Simulation summary

| Crystal | Space group | System | Method | Remark | Result | observed |
|---|---|---|---|---|---|---|
| ordered InAs0.75Sb0.25 | I-42m, tetragonal | Sn on the As site (Sn(As)) (site 2 of 2), on 1 of 12 sublattice sites | N12 | - | ΔE_sub 1.18 eV | - |
| langasite-type La3Ga5SnO14 | - | - | HSE06 hybrid DFT | - | computed largest energy gap near the Fermi level 5.194 eV; computed highest occupied to lowest unoccupied eigenvalue gap 5.194 eV | band gap 4.6 eV (UV-vis absorption edge) |
| Zr5AlPb2 | C2/c, monoclinic | Ge on the Al site (Ge(Al)), on 1 of 4 sublattice sites | r2SCAN meta-GGA | - | a 12.61 Å; lattice constant b 11.31 Å; lattice constant c 5.567 Å; mean distance between the dopant and its 10 nearest neighbours 2.870 Å; relative change in volume per atom -0.463 % | - |
| BaCaNi4Ge2 | P-6m2, hexagonal | (11-20) face, 8.1 Å thick layer | r2SCAN meta-GGA | - | average nearest-neighbor distance ⟨d_NN⟩ 2.491 Å; slab thickness between the outermost nuclei 7.521 Å; shortest nearest-neighbor distance 2.321 Å | - |
| V3CoNi2Si3 | P3m1, trigonal | - | DFT (PBEsol) | - | stiffness matrix element C33 290.4 GPa; stiffness matrix element C44 49.31 GPa; polycrystalline Poisson's ratio ν (Hill average) 0.372; polycrystalline P-wave velocity 6.598 km/s; v_t (polycrystal) 2.974 km/s; Debye temperature derived from elastic moduli 421.9 K | - |
| Y4Au3Zn | P4/mmm, tetragonal | (110) face, 7.5 Å thick layer | HSE12s | - | work function Φ 3.40 eV | - |
| In3GaSb2Bi2 | C2, monoclinic | - | DFT (PBEsol) | - | computed E_gap 0.00 eV | - |
| InSb-IV | Cmcm, orthorhombic | (110) face, 8.7 Å thick layer | MS1 | doubtful: the cells may differ in a second way, such as a distortion that only some of them made, so their differences needn't come from the stated change | work function Φ 4.43 eV | InSb (F-43m): work function 4.75 eV (single crystal, (110) face, n-type) |